Calculated properties

compound  experimental value  functional  volume [Å³/atom]
B2 IrY  volume = 19.65 Å³/atom (diffraction)  HSE06+D3  18.9